Formula; Space group; System; Theory; Remark; Result; experiment
Ru4Ge3Sn; R3, #146; +2.4% biaxial strain in the (0001) plane; DFT (PBEsol); -; calculated energy gap 0.00 eV; -
NaK5S3; P-62m, #189; -; r2SCAN+D3(BJ); doubtful: it includes the strain energy of another functional's geometry; formation energy per atom -1.14 eV atom⁻¹; -
ZrAg2SrSe4; Cmm2, #35; -; AM05; -; formation energy per atom -0.97 eV atom⁻¹; -
high quartz (SiO2); -; +1% biaxial strain in the (0001) plane; non-SCC DFTB (tight binding); -; lowest q = 0 optical phonon frequency ν_opt (minus sign if imaginary) -32.49 cm-1; -
CsS2O6; Fd-3m, #227; -; r2SCAN meta-GGA; -; formation energy per atom -0.67 eV atom⁻¹; -
AlInS3; P6_3/mmc, #194; -; PET-OMAD-S (machine-learned potential); -; lowest q = 0 optical phonon frequency ν_opt (minus sign if imaginary) -36.59 cm-1; -
MoWTaP3; P3m1, #156; +3% uniaxial strain along [0001]; DFT-LDA; -; ⟨ε_⊥⟩ -1.062 %; -
Al4SbPAs2; Pm, #6; -1% biaxial strain in the (001) plane; DFT (PBEsol); without LO-TO splitting; highest Γ-point phonon frequency 406 cm-1; -
Si2N2O; Cmc21; +0.5% biaxial strain in the (001) plane; DFT (PBE); -; "a-axis lattice constant 9.011 Å; cell length b 5.577 Å; c-axis length 4.891 Å; ρ 2.707 g/cm^3; ⟨d_NN⟩ 1.680 Å; minimum first-shell coordination distance d_min of Si 1.643 Å"; "Si2N2O (Cmc21): a = 8.843, b = 5.473, c = 4.835 Å (on the paper's own axes); unstrained Si2N2O (orthorhombic, Cmc21): density 2.81 g/cm³ (theoretical density)"
AlB3N2As2; Pmm2; -; rev-vdW-DF2; -; hole conductivity effective mass (directional harmonic mean) 0.293 m_0; -
SnCdO2; P4mm, #99; on the lattice of MgSnO2; RPBE+D3; -; calculated direct band gap 0.978 eV; -
Mg3SSe2; P3m1; -1.5% uniaxial strain along [11-20]; GW (G0W0@PBE); -; calculated direct band gap 3.832 eV; -
Ni2PdSn; F-43m; -; DFT (PBE); -; "ρ 9.869 g/cm^3; ⟨d_NN⟩ 2.655 Å; a-axis lattice constant 6.132 Å; mean Pd-site bond distance (CN = 8) 2.655 Å"; -
cubic perovskite TiBaO3; -; +1.5% shear strain between [110] and [001]; GW (G0W0@PBE); -; calculated energy gap 2.99 eV; unstrained TiBaO3 (Pm-3m): band gap 3.41 eV (thermal gap from high-temperature equilibrium conductivity (above 600 C), conductivity minimum vs PO2)
Na2HgO2; I4/mmm; +3.6% shear strain between [100] and [001]; GW (G0W0@PBEsol); -; calculated energy gap 3.45 eV; -
rutile PtO2; -; -; DFT (PBE); -; average volume per atom 11.4 Å³/atom; -
Co7Hf4Ge6; Im-3m, #229; +2.4% biaxial strain in the (110) plane; DFT (PBEsol); -; "ρ 10.79 g/cm^3; ⟨d_NN⟩ 2.473 Å; minimum first-shell coordination distance d_min of Co 2.368 Å; distance from cobalt to the furthest atom in its first coordination sphere 2.539 Å; lattice strain perpendicular to the (110) planes -1.382 %"; -
YCuOS; Pmm2; -; DFT (PBE); -; average volume per atom 17.4 Å³/atom; -
beta-Si3N4; P6_3/m, #176; at 15 GPa; rSCAN; -; hole conductivity effective mass (directional harmonic mean) 0.988 m_0; -
ScTe2Sb3Se; R3m, #160; -1% biaxial strain in the (10-10) plane; DFT (PBE); -; average volume per atom 29.2 Å³/atom; -
Pb2GeSiO8; Cmm2; -; MACE-MPA-0 (machine-learned potential); -; lowest q = 0 optical phonon frequency ν_opt (minus sign if imaginary) 78.25 cm-1; -
Sn2Au7Rb4; R-3m, #166; +0.75% biaxial strain in the (11-20) plane; PET-OMAD-S (machine-learned potential); -; "E(ε) − E(0) 0.479 meV atom⁻¹; average in-plane stress (tensile positive) 0.363 GPa"; -
AlScY2O6; R-3, #148; -; DFT (PBEsol); -; compression modulus 155 GPa; -
CoPt2NiSi4; Pm; -3% uniaxial strain along [001]; revPBE; -; calculated energy gap 0.00 eV; -